When LaNi2 (Fd-3m) is measured, the volume is 16.29 Å³/atom (diffraction).
Q: What does optPBE-vdW give for C15 LaNi2?
A: The V/N is 17.0 Å³/atom.

Task: estimate the r²SCAN result for BaNa2GeSSe3 (Cm) (+1% biaxial strain in the (001) plane).
Answer: V/N 27.3 Å³/atom

Task: estimate the r2SCAN+D4 result for monoclinic C13H10P4O5 (C2) (remark: doubtful: the cell isn't fully relaxed).
Answer: V/N 12.0 Å³/atom

Q: What does PBEsol+SOC give for tetragonal rubidium scandium bismuth telluride Rb2Sc2Bi2Te (I4/mmm)?
A: The D(E) averaged from about 0.2 eV below to about 0.2 eV above E_F is 0.311 states/eV per atom.